compound	space group	system	functional	remark	result	expt.
PZT 50/50	P4mm	-	SCAN	-	theoretical electronic band gap 2.8 eV	-
B1 rubidium fluoride	-	-	RPBE	doubtful	hole effective mass mh* harmonically averaged over directions 3.499 m_0	-
calcium orthostannate	Pbam	-	MACE-MPA-0 (machine-learned potential)	-	volume 14 Å^3/atom	volume = 13.02 Å³/atom (diffraction)
AlB2-type tungsten diboride	-	-	revPBE	-	enthalpy of formation -0.1 eV atom⁻¹	-
lithium strontium orthosilicate	P3_121	-	HSE06@PBE	-	theoretical electronic band gap 6.5 eV	-
Co2NiSi6	Cmmm	-	MACE-MPA-0 (machine-learned potential)	-	volume 13 Å^3/atom	-
ZrSnS3Se	P3m1	+1.5% biaxial strain in the (0001) plane, other dimensions held	rev-vdW-DF2	-	electron band mass 0.61 m_0	-
CoRu	R-3m	keeping the CoFe lattice	PBEsol	-	net magnetic moment μ 0.0 μ_B/atom	-
CrB-type ScSi	Cmcm	-	r2SCAN	without LO-TO splitting	highest optical phonon frequency at Γ 394 cm-1	-
SrSc2TiO6	R32	-	rigid-ion Morse (force field)	-	volume 13 Å^3/atom	-
TaRhS4	-	two-dimensional crystal	PBEsol	-	ionization energy 5.8 eV	-
Si2CGe	Cm	-	revTPSS	-	DOS within ~0.2 eV of EF 0.117 states/eV per atom	-
KAgBrI	R3m	at 1.5 GPa	GLLB-SC	-	hole effective mass mh* harmonically averaged over directions 0.884 m_0	-
B2 cobalt monosilicide	-	-	r2SCAN	-	enthalpy of formation -0.4 eV atom⁻¹	CoSi (P213): formation enthalpy = -95.9 kJ/mol (298 K)
CSi2	P3m1	-	PBEsol	-	volume 13 Å^3/atom	-
gallium telluride	R3m	-	LDA	-	energy relative to the P63/mmc phase -1.88 meV/atom	-